CdCl2-type manganous chloride [R-3m], at the lattice parameters of CdCl$_{2}$ / vdW-DF-C09 / magnetization M: 1.67 μB/atom
stannic sulfide [I-42d], (001) biaxial strain, ε$_{∥}$ = +2.4%, ε$_{⊥}$ = 0 / DFT (PBE) (remark: without LO-TO splitting) / ω$_{max}$(Γ): 334 cm⁻¹ [experimental value: unstrained SnS2 (P-3m1): highest zone-centre phonon 339 cm⁻¹ (single crystal, room-temperature far-infrared reflectivity)]
GeBi$_{2}$Sb$_{2}$Te$_{7}$ [P-3m1], uniaxial strain ∥ [11-20]: +3%, transverse dimensions constant / HSE06@PBE (remark: doubtful: the step to a band edge, which was taken from another method's bands, may not hold here) / calculated E$_{g}$ (direct): 0.369 eV
Al$_{2}$MgS$_{2}$Se$_{2}$ [R-3m], ε$_{biax}$ = -2.4% in the (0001) plane / SCAN / electron effective mass: 0.42 mₑ
Al$_{4}$P$_{3}$As [Cm], uniaxial [010] strain of -3.6% / DFT (PBE) / electron effective mass: 0.33 mₑ
Ga$_{2}$PAs [P3m1], at the lattice parameters of In$_{2}$PAs / DFT (PBE) (remark: without LO-TO splitting) / ω$_{max}$(Γ): 271 cm⁻¹
Al$_{12}$Mn$_{3}$V$_{2}$Dy$_{2}$ [R-3m] / DFT (PBE) / mean atomic volume: 16.0 Å³ per atom
Sr$_{2}$BN$_{2}$Br [R-3m] / DFT (PBEsol) (remark: without LO-TO splitting) / ω$_{max}$(Γ): 1729 cm⁻¹
ZnTe [F-43m], +1% biaxial strain in the (001) plane / HSE06@PBE / calculated E$_{g}$ (direct): 1.799 eV [experimental value: unstrained ZnTe (F-43m): band gap 2.26 eV]
SnAl$_{4}$Ni$_{15}$ [P4/mmm] / DFT (PBE) / calculated lowest unoccupied minus highest occupied band energy on the Brillouin-zone sampling grid (can exceed the band gap, 0 if smaller than 0.1 eV): 0.00 eV
Li2Ag4O3 [P-3m1], at 6 GPa / DFT (PBEsol) / (V − V$_{0}$)/V$_{0}$: -6.780 %
Heusler AlRu$_{2}$Ta [Fm-3m] / optB88-vdW / formation energy per atom: -0.73 eV/atom
V$_{4}$NiPt$_{2}$Co [Pm] / revPBE (remark: doubtful: it includes the strain energy of another functional's geometry) / formation energy per atom: -0.28 eV/atom
L11 CoPt / EAM (force field) / mean atomic volume: 12.9 Å³ per atom [experimental value: CoPt (P4/mmm): volume 13.34 Å³/atom (diffraction)]
CuBr, sheet, on the lattice of CuI / DFT (PBE) / calculated band gap E$_{g}$: 1.52 eV
SrCaZrRuO6 [Pmmm] / DFT (PBEsol) / formation energy per atom: -2.58 eV/atom
Pt$_{2}$MoSi$_{3}$ [Pmc2$_{1}$], ε$_{biax}$ = +2% in the (001) plane / r2SCAN+rVV10 / electronic DOS in a window of about ±0.4 eV centered on the Fermi energy: 0.200 states/eV per atom / elastic strain energy: 15.58 meV per atom / mean biaxial stress (tension positive): 8.241 GPa
anhydrous calcium sulfate [F-43m], uniaxial strain ∥ [111]: +2%, transverse dimensions constant / PBEsol+D3(BJ) (remark: doubtful) / hole eff. mass (directional harmonic avg.): 3.617 mₑ
BiTiO3 [R3m], at 2.5 GPa / PET-OMat-S (machine-learned potential) / mean atomic volume: 12.6 Å³ per atom
WMo5N6 [C2/m] / PET-OMat-S (machine-learned potential) / formation energy per atom: -0.45 eV/atom
CuNaO [I4/mmm] / DFT (PBE) / a: 8.903 Å / c: 4.746 Å / crystal density: 3.621 g/cm3 / average distance from each atom to its closest neighbor: 2.031 Å / minimum distance from Cu to its nearest neighbors: 1.851 Å / distance from copper to the furthest atom in its first coordination sphere: 1.851 Å [experimental value: a = 8.861, c = 4.666 Å (diffraction)]
Zn$_{2}$MgO$_{3}$ [Cmc2$_{1}$], ε$_{biax}$ = -2% in the (010) plane / DFT (PBE) / elastic strain energy: 5.706 meV per atom / mean biaxial stress (tension positive): -3.542 GPa
NaSbSSe [R3m] / HSE06@PBE / calculated band gap E$_{g}$: 1.39 eV
ZrHf$_{3}$S$_{8}$ [C2/m] / HSE06@PBE / calculated E$_{g}$ (direct): 1.770 eV